{"compound": "Al4PAs2Sb", "space_group": "R3m, rhombohedral", "system": "pressurized to 6 GPa", "method": "PET-OMAD-S (machine-learned potential)", "mean lattice thermal conductivity at 300 K [W/(m K)]": 11.91, "lattice thermal conductivity across the c axis at 300 K [W/(m K)]": 15.03, "mean lattice thermal conductivity at 300 K with a single isotope of each element [W/(m K)]": 11.94}
{"compound": "GaAlB2N4", "space_group": "R3m, rhombohedral", "system": "pressurized to 6 GPa", "method": "PET-OMAD-S (machine-learned potential)", "mean lattice thermal conductivity at 300 K [W/(m K)]": 51.80, "lattice thermal conductivity across the c axis at 300 K [W/(m K)]": 65.70, "mean lattice thermal conductivity at 300 K with a single isotope of each element [W/(m K)]": 54.66}
{"compound": "rhombohedral KNbO3", "method": "r2SCAN meta-GGA", "mean lattice thermal conductivity at 300 K [W/(m K)]": 9.327, "lattice thermal conductivity across the c axis at 300 K [W/(m K)]": 9.509, "lattice thermal conductivity along the c axis at 300 K [W/(m K)]": 8.963, "mean lattice thermal conductivity at 300 K with a single isotope of each element [W/(m K)]": 9.383, "experiment": "KNbO3 (orthorhombic, Amm2): thermal conductivity 4 W/(m K)"}
{"compound": "MgZn3O4", "space_group": "P-43m", "system": "at 2 GPa", "method": "PET-MAD-S 1.6+D3(BJ) (machine-learned potential)", "mean lattice thermal conductivity at 300 K [W/(m K)]": 37.57, "mean lattice thermal conductivity at 300 K with a single isotope of each element [W/(m K)]": 41.48}
{"compound": "ZnHg3Te4", "space_group": "P-43m, cubic", "method": "PET-MAD-S 1.6 (machine-learned potential)", "mean lattice thermal conductivity at 300 K [W/(m K)]": 1.081, "mean lattice thermal conductivity at 300 K with a single isotope of each element [W/(m K)]": 1.083}
{"compound": "GeSi2", "space_group": "I-4m2, tetragonal", "system": "(001) biaxial strain, ε = -2%", "method": "PET-MAD-S 1.6 (machine-learned potential)", "mean lattice thermal conductivity at 300 K [W/(m K)]": 81.15, "lattice thermal conductivity across the c axis at 300 K [W/(m K)]": 87.71, "mean lattice thermal conductivity at 300 K with a single isotope of each element [W/(m K)]": 92.41}
{"compound": "BeZn5O6", "space_group": "P31m, trigonal", "method": "PET-OMat-S (machine-learned potential)", "mean lattice thermal conductivity at 300 K [W/(m K)]": 18.11, "lattice thermal conductivity across the c axis at 300 K [W/(m K)]": 17.32, "lattice thermal conductivity along the c axis at 300 K [W/(m K)]": 19.69, "mean lattice thermal conductivity at 300 K with a single isotope of each element [W/(m K)]": 19.30}
{"compound": "Hf2Se3S", "space_group": "P-3m1", "method": "rVV10", "mean lattice thermal conductivity at 300 K [W/(m K)]": 5.497, "lattice thermal conductivity across the c axis at 300 K [W/(m K)]": 7.210, "lattice thermal conductivity along the c axis at 300 K [W/(m K)]": 2.072, "mean lattice thermal conductivity at 300 K with a single isotope of each element [W/(m K)]": 5.527}
{"compound": "anatase TiO2", "space_group": "I41/amd, tetragonal", "system": "under +1.5% shear between [100] and [001]", "method": "r2SCAN meta-GGA", "remark": "doubtful", "mean lattice thermal conductivity at 300 K [W/(m K)]": 9.399, "lattice thermal conductivity along the c axis at 300 K [W/(m K)]": 5.627, "mean lattice thermal conductivity at 300 K with a single isotope of each element [W/(m K)]": 9.429, "experiment": "TiO2 (I41/amd): thermal conductivity 4.3 W/(m K) (film, 345 nm, along c, 295 K, time-domain thermoreflectance); TiO2 (anatase, I41/amd): thermal conductivity 5.7 W/(m K) (300 nm polycrystalline sputtered film, through-thickness, electrical conductivity below 3 S/m, pulsed light heating thermoreflectance)"}
{"compound": "CaCl2", "space_group": "R-3m, rhombohedral", "method": "PET-MAD-S 1.6+D3(BJ) (machine-learned potential)", "mean lattice thermal conductivity at 300 K [W/(m K)]": 3.596, "lattice thermal conductivity across the c axis at 300 K [W/(m K)]": 4.754, "lattice thermal conductivity along the c axis at 300 K [W/(m K)]": 1.281, "mean lattice thermal conductivity at 300 K with a single isotope of each element [W/(m K)]": 3.638, "experiment": "CaCl2 (Pnnm): thermal conductivity 0.04 W/(cm K)"}
{"compound": "InSb-I", "method": "r2SCAN meta-GGA", "mean lattice thermal conductivity at 300 K [W/(m K)]": 16.06, "mean lattice thermal conductivity at 300 K with a single isotope of each element [W/(m K)]": 16.18, "experiment": "thermal conductivity 18 W/(m K) (1e+17 carriers per cm³, 273 K, n-type)"}
{"compound": "YO2", "space_group": "C2/m, monoclinic", "method": "PET-OMAD-S (machine-learned potential)", "mean lattice thermal conductivity at 300 K [W/(m K)]": 16.56, "mean lattice thermal conductivity at 300 K with a single isotope of each element [W/(m K)]": 16.57}
{"compound": "delafossite CuAlO2", "space_group": "R-3m, rhombohedral", "method": "PET-MAD-S 1.6 (machine-learned potential)", "mean lattice thermal conductivity at 300 K [W/(m K)]": 61.30, "lattice thermal conductivity across the c axis at 300 K [W/(m K)]": 51.17, "lattice thermal conductivity along the c axis at 300 K [W/(m K)]": 81.54, "mean lattice thermal conductivity at 300 K with a single isotope of each element [W/(m K)]": 62.30, "experiment": "thermal conductivity 3.5 W/(m K) (delafossite, 298 K), thermal conductivity 3.5 W/(m K) (delafossite, 298 K, bulk material)"}
{"compound": "β-cristobalite SiO2", "space_group": "I-42d, tetragonal", "method": "PET-OMat-S (machine-learned potential)", "mean lattice thermal conductivity at 300 K [W/(m K)]": 13.00, "lattice thermal conductivity across the c axis at 300 K [W/(m K)]": 13.57, "lattice thermal conductivity along the c axis at 300 K [W/(m K)]": 11.86, "mean lattice thermal conductivity at 300 K with a single isotope of each element [W/(m K)]": 13.02, "experiment": "SiO2 (amorphous, vitreous silica): thermal conductivity 1.38 W/(m K) (298 K); SiO2 (low quartz, P3121): thermal conductivity 6.5 W/(m K) (single crystal, in the basal plane, 298 K); SiO2 (phase not stated): thermal conductivity 10.4 W/(m K) (single crystal, along c, 300 K)"}
{"compound": "Cd2ZnSe3", "space_group": "I-4m2, tetragonal", "system": "pressurized to 1.5 GPa", "method": "r2SCAN meta-GGA", "mean lattice thermal conductivity at 300 K [W/(m K)]": 4.929, "lattice thermal conductivity across the c axis at 300 K [W/(m K)]": 5.472, "mean lattice thermal conductivity at 300 K with a single isotope of each element [W/(m K)]": 5.032, "experiment": "Cd2ZnSe3 (alloy, P63mc) at ambient pressure: thermal conductivity 2.449 W/(m K) (295 K, photopyroelectric diffusivity and effusivity)"}
{"compound": "GaAl2N3", "space_group": "I4/mmm, tetragonal", "system": "(001) biaxial strain, ε = -2.4%", "method": "PET-OMat-S (machine-learned potential)", "mean lattice thermal conductivity at 300 K [W/(m K)]": 23.31, "lattice thermal conductivity across the c axis at 300 K [W/(m K)]": 26.27, "lattice thermal conductivity along the c axis at 300 K [W/(m K)]": 17.39, "mean lattice thermal conductivity at 300 K with a single isotope of each element [W/(m K)]": 23.50}
{"compound": "cubic antiperovskite Ca3NBi", "method": "PET-OMAD-S (machine-learned potential)", "mean lattice thermal conductivity at 300 K [W/(m K)]": 4.176, "mean lattice thermal conductivity at 300 K with a single isotope of each element [W/(m K)]": 4.221}
{"compound": "Na2O", "space_group": "Fm-3m, cubic", "method": "r2SCAN meta-GGA", "mean lattice thermal conductivity at 300 K [W/(m K)]": 10.79, "mean lattice thermal conductivity at 300 K with a single isotope of each element [W/(m K)]": 10.79}
{"compound": "HfZrO4", "space_group": "I-4m2, tetragonal", "system": "pressurized to 10 GPa", "method": "PET-OMat-S (machine-learned potential)", "mean lattice thermal conductivity at 300 K [W/(m K)]": 7.789, "lattice thermal conductivity across the c axis at 300 K [W/(m K)]": 9.947, "lattice thermal conductivity along the c axis at 300 K [W/(m K)]": 3.472, "mean lattice thermal conductivity at 300 K with a single isotope of each element [W/(m K)]": 7.818}
{"compound": "zinc-blende CdTe", "space_group": "F-43m", "method": "DFT (PBEsol)", "mean lattice thermal conductivity at 300 K [W/(m K)]": 6.554, "mean lattice thermal conductivity at 300 K with a single isotope of each element [W/(m K)]": 6.722, "experiment": "thermal conductivity 6.28 W/(m K) (lattice part)"}
{"compound": "MgZnO2", "space_group": "Cmmm", "system": "at 4.5 GPa", "method": "r2SCAN meta-GGA", "mean lattice thermal conductivity at 300 K [W/(m K)]": 25.62, "mean lattice thermal conductivity at 300 K with a single isotope of each element [W/(m K)]": 27.26}
{"compound": "MgZn2O3", "space_group": "P3m1, trigonal", "system": "pressurized to 10 GPa", "method": "PET-OMAD-S+D3(BJ) (machine-learned potential)", "mean lattice thermal conductivity at 300 K [W/(m K)]": 23.40, "lattice thermal conductivity across the c axis at 300 K [W/(m K)]": 26.45, "lattice thermal conductivity along the c axis at 300 K [W/(m K)]": 17.32, "mean lattice thermal conductivity at 300 K with a single isotope of each element [W/(m K)]": 24.73}
{"compound": "Cu2HgSnTe4", "space_group": "I-42m", "method": "DFT (PBEsol)", "remark": "doubtful", "mean lattice thermal conductivity at 300 K [W/(m K)]": 2.992, "lattice thermal conductivity across the c axis at 300 K [W/(m K)]": 3.216, "experiment": "thermal conductivity 1.1 W/(m K) (295 K, less the electrons' part, lattice part)"}
{"compound": "CsRbNa2Se2", "space_group": "P4mm, tetragonal", "method": "r2SCAN meta-GGA", "mean lattice thermal conductivity at 300 K [W/(m K)]": 1.060, "lattice thermal conductivity across the c axis at 300 K [W/(m K)]": 1.203, "lattice thermal conductivity along the c axis at 300 K [W/(m K)]": 0.774, "mean lattice thermal conductivity at 300 K with a single isotope of each element [W/(m K)]": 1.064}
{"compound": "B3N2As", "space_group": "I-4m2, tetragonal", "method": "PET-OMat-S+D3(BJ) (machine-learned potential)", "mean lattice thermal conductivity at 300 K [W/(m K)]": 91.41, "lattice thermal conductivity across the c axis at 300 K [W/(m K)]": 113.0, "mean lattice thermal conductivity at 300 K with a single isotope of each element [W/(m K)]": 95.65}
{"compound": "Sc2InAl2N5", "space_group": "R-3m, rhombohedral", "system": "(0001) biaxial strain, ε = -2.4%", "method": "PET-MAD-S 1.6 (machine-learned potential)", "mean lattice thermal conductivity at 300 K [W/(m K)]": 17.41, "lattice thermal conductivity across the c axis at 300 K [W/(m K)]": 19.86, "lattice thermal conductivity along the c axis at 300 K [W/(m K)]": 12.52, "mean lattice thermal conductivity at 300 K with a single isotope of each element [W/(m K)]": 17.43}
{"compound": "CdI2-type HfSe2", "method": "r2SCAN+D3(BJ)", "mean lattice thermal conductivity at 300 K [W/(m K)]": 8.462, "lattice thermal conductivity across the c axis at 300 K [W/(m K)]": 11.73, "mean lattice thermal conductivity at 300 K with a single isotope of each element [W/(m K)]": 8.553}
{"compound": "Rb2Zn2PAs", "space_group": "P-6m2", "method": "DFT (PBEsol)", "remark": "doubtful: two programs disagree under PBEsol", "mean lattice thermal conductivity at 300 K [W/(m K)]": 2.997, "lattice thermal conductivity across the c axis at 300 K [W/(m K)]": 3.967, "lattice thermal conductivity along the c axis at 300 K [W/(m K)]": 1.058, "mean lattice thermal conductivity at 300 K with a single isotope of each element [W/(m K)]": 3.069}
{"compound": "Na4SeS", "space_group": "P4/mmm, tetragonal", "method": "PET-MAD-S 1.6+D3(BJ) (machine-learned potential)", "mean lattice thermal conductivity at 300 K [W/(m K)]": 5.026, "lattice thermal conductivity across the c axis at 300 K [W/(m K)]": 5.267, "lattice thermal conductivity along the c axis at 300 K [W/(m K)]": 4.543, "mean lattice thermal conductivity at 300 K with a single isotope of each element [W/(m K)]": 5.077}
{"compound": "8H-SiC", "space_group": "P63mc, hexagonal", "system": "+3% strain applied along the [0001] axis", "method": "PET-MAD-S 1.6 (machine-learned potential)", "mean lattice thermal conductivity at 300 K [W/(m K)]": 283.4, "lattice thermal conductivity across the c axis at 300 K [W/(m K)]": 312.2, "lattice thermal conductivity along the c axis at 300 K [W/(m K)]": 226.0, "mean lattice thermal conductivity at 300 K with a single isotope of each element [W/(m K)]": 311.5, "experiment": "unstrained SiC (4H, P63mc): thermal conductivity 4.9 W/(cm K) (298 K, high purity), thermal conductivity 345 W/(m K) (single crystal, along c, 300 K, semi-insulating); unstrained SiC (6H, P63mc): thermal conductivity 4.9 W/(cm K) (in the basal plane, 298 K)"}
{"compound": "MgZn6S7", "space_group": "R3m, rhombohedral", "method": "PET-OMat-S (machine-learned potential)", "mean lattice thermal conductivity at 300 K [W/(m K)]": 17.42, "lattice thermal conductivity across the c axis at 300 K [W/(m K)]": 18.42, "lattice thermal conductivity along the c axis at 300 K [W/(m K)]": 15.43, "mean lattice thermal conductivity at 300 K with a single isotope of each element [W/(m K)]": 18.24}
{"compound": "BaS", "space_group": "P63/mmc", "method": "PET-OMat-S (machine-learned potential)", "mean lattice thermal conductivity at 300 K [W/(m K)]": 3.841, "lattice thermal conductivity across the c axis at 300 K [W/(m K)]": 3.633, "lattice thermal conductivity along the c axis at 300 K [W/(m K)]": 4.255, "mean lattice thermal conductivity at 300 K with a single isotope of each element [W/(m K)]": 3.856}